First-principles data

- monoclinic LiMnO2 in C2/m: r²SCAN maximum local moment m_max 3.19 Bohr magnetons, magnetization 0.00 T, energy of the lowest non-ferromagnetic order relative to the ferromagnetic state -86 meV per magnetic atom; vs experiment: LiMnO2 (Pmmn): ordered moment 3.69 μB (for Mn, at 11 K, by neutron diffraction, on a powder)
- NbCo2O6 in #162: r²SCAN maximum local moment m_max 0.32 Bohr magnetons, magnetization 0.14 T, magnitude of the spin polarization at the Fermi level 100 %, energy of the lowest non-ferromagnetic order relative to the ferromagnetic state 25 meV per magnetic atom
- Ni7Co2Ca3 in #166: r²SCAN maximum local moment m_max 1.96 Bohr magnetons, magnetization 0.41 T, magnitude of the spin polarization at the Fermi level 36 %, energy of the lowest non-ferromagnetic order relative to the ferromagnetic state 15 meV per magnetic atom
- VThS3 in #62: r²SCAN maximum local moment m_max 2.19 Bohr magnetons, magnetization 0.00 T, energy of the lowest non-ferromagnetic order relative to the ferromagnetic state -24 meV per magnetic atom
- Ag3Co2F7 in C2/m: r2SCAN+U maximum local moment m_max 2.63 Bohr magnetons, magnetization 0.00 T, energy of the lowest non-ferromagnetic order relative to the ferromagnetic state -6 meV per magnetic atom
- Ni2BiLaO6 in #7: r2SCAN+U maximum local moment m_max 1.65 Bohr magnetons, magnetization 0.00 T, energy of the lowest non-ferromagnetic order relative to the ferromagnetic state -63 meV per magnetic atom
- FeHgF3 in #12: r2SCAN+U maximum local moment m_max 3.75 Bohr magnetons, magnetization 0.00 T, energy of the lowest non-ferromagnetic order relative to the ferromagnetic state -11 meV per magnetic atom
- MnBO3 in #14: r2SCAN+U maximum local moment m_max 3.45 Bohr magnetons, magnetization 1.02 T, energy of the lowest non-ferromagnetic order relative to the ferromagnetic state 10 meV per magnetic atom
- MnCrO4H2 in #14: r2SCAN+U maximum local moment m_max 3.46 Bohr magnetons, magnetization 1.27 T, energy of the lowest non-ferromagnetic order relative to the ferromagnetic state 10 meV per magnetic atom
- He2MnMoF6 in Fm-3m: r²SCAN maximum local moment m_max 4.17 Bohr magnetons, magnetization 0.26 T, energy of the lowest non-ferromagnetic order relative to the ferromagnetic state -12.7 meV per magnetic atom
- V4S9I4 in P4/nmm: r2SCAN+rVV10 maximum local moment m_max 1.26 Bohr magnetons, magnetization 0.00 T, energy of the lowest non-ferromagnetic order relative to the ferromagnetic state -37 meV per magnetic atom
- CoFeO2(OH)2 in P21/c: r²SCAN maximum local moment m_max 3.78 Bohr magnetons, magnetization 0.00 T, energy of the lowest non-ferromagnetic order relative to the ferromagnetic state -173 meV per magnetic atom